ScN in P6$_3$/mmc was studied in PBE, where its volume equals 13.6 Å³ per atom. When ScN (Fm-3m) is measured, the volume is 11.39 Å³/atom (diffraction). TaRuCoAl in P4mm (at 2 GPa) was studied in PBEsol, where its volume equals 13.5 Å³ per atom. Within r2SCAN, Pt$_6$FeMn in P4/mmm (uniaxial strain ε = +0.5% along [110]) is found to have a magnetic moment of 1.18 μB per atom. A sheet of PtSnSe$_4$ (both in-plane lattice constants changed by +2%) was studied in optB88-vdW, where its energy relative to the unstrained cell equals 8.379 meV/atom and its mean in-plane stress, positive in tension equals 1.532 N/m. Within PBEsol, CdSe in F-43m (on the lattice of CdS) (remark: doubtful) is found to have a static dielectric constant of 10.0. In experiments on unstrained CdSe (wurtzite, P63mc), the static permittivity is 10.6 (300 K). 3C-SiC in F-43m (-1.5% (111) biaxial strain) was studied in GLLB-SC, where its electron effective mass equals 0.30 electron masses. In experiments on unstrained SiC (zincblende, F-43m), the electron mass is 0.31 m_e. Within AM05, Ni$_2$PtMn$_3$Sb$_3$ in P3m1 (-2% (0001) biaxial strain) is found to have a density of states within about 0.2 eV of the Fermi level of 0.237 states/eV per atom, a spin polarisation near the Fermi level of 88.23 % and a largest spin moment on one atom of 3.600 μB. Y2Sc3N5 in R-3m was studied in PET-OMat-S (machine-learned potential) (remark: without LO-TO splitting), where its highest zone-center phonon equals 600 cm⁻¹.